How well do first-principles methods describe KAl2Br7 (P21/c)?

Volume: calculated: r2SCAN+rVV10 33.13 Å³/atom | measured: 34.86 Å³/atom (diffraction)